First-principles data

With GGA-PBEsol, we obtain for Ru2VGa (Fm-3m) a mean atomic volume of 13.2 Å^3/atom.
With HSE06 hybrid DFT, we obtain for Ag₁₆InGa₁₅Se₂₄S₈ (No. 1) a mean atomic volume of 24.4 Å^3/atom.
Experiment gives AgMoO2(PO4) (P21/c) a volume of 12.73 Å³/atom (diffraction). Calculations on AgMoO₂(PO₄) (No. 14) with r2SCAN meta-GGA yield a mean atomic volume of 12.7 Å^3/atom.
Calculations on SrPt2InGe (P4/nmm) with r2SCAN meta-GGA yield a mean atomic volume of 21.2 Å^3/atom.